Simulation summary

Compound	Symmetry	Case	Method	Result	measured
Ba4B2ON4	Cmce	-	r²SCAN	calculated band-gap energy 3.2 eV	-
GaBaF5	P212121	-	r²SCAN	atomic volume 14 Å³ per atom	volume 14.02 Å³/atom (diffraction)
BPO4	C2221	-	PBE0	atomic volume 10 Å³ per atom	BPO4 (P3121): volume 9.48 Å³/atom (diffraction)
MnB4O5N2	Imm2	-	r²SCAN	G-modulus 201 GPa; Young's modulus E 488 GPa	-
Bi3Na7O10	C2/m	-	r²SCAN+D3	crystal density 5.94 g/cm³; E_compound − E_competing phases 34 meV atom⁻¹	-
MgPb2TeO6	C2/m	-	r²SCAN	magnetization M 0.0 μB/atom	-
PtRh3Ce2Si4	Ibam	-	r²SCAN	magnetization M 0.0 μB/atom	-
Co2BiRbO6	P312	spin-unpolarized	r²SCAN+rVV10	atomic volume 15 Å³ per atom	-
BiSeI	Pnma	-	r²SCAN+D4	atomic volume 34 Å³ per atom	volume 32.34 Å³/atom (293 K, diffraction)
ScPt5Ge	P4/mmm	-	r²SCAN	G-modulus 85.6 GPa; Young's modulus E 226 GPa	-
IrPdF8	P4212	-	GGA-PBE	maximum local moment m_max 1.14 μ_B; saturation magnetic polarisation J_s 0.01 T; spin polarization ratio at the Fermi energy (absolute value) 17 %; energy of the lowest non-ferromagnetic order relative to the ferromagnetic state -4 meV per magnetic atom	-
CrV2O3	P4/mmm	-	GGA-PBE	maximum local moment m_max 1.42 μ_B; saturation magnetic polarisation J_s 0.00 T; spin polarization ratio at the Fermi energy (absolute value) 0.0 %; energy of the lowest non-ferromagnetic order relative to the ferromagnetic state -72 meV per magnetic atom	-
Ca2Tl2O5	Cmcm	spin-unpolarized	r²SCAN	formation energy from the elements -1.9 eV per atom	-
HfVAl	Cm	-	r²SCAN	maximum local moment m_max 1.98 μ_B; saturation magnetic polarisation J_s 0.10 T; spin polarization ratio at the Fermi energy (absolute value) 1 %	-
YCsO2	P63/mmc	-	r²SCANh	calculated smallest direct gap 4.37 eV; crystal density 5.74 g/cm³; E_compound − E_competing phases -46 meV atom⁻¹	-
Zn4KSbO7	P63mc	-	r²SCAN	magnetization M 0.0 μB/atom	-